O3-type NaCrS2 / r2SCAN+rVV10 / maximum site-projected spin moment 2.815 μ_B; vs experiment: ordered moment = 3 μB (O3-type layered, rhombohedral, for Cr, quoted experimental value)
TiWCN (space group P3m1) / HSE06 / maximum site-projected spin moment 0.726 μ_B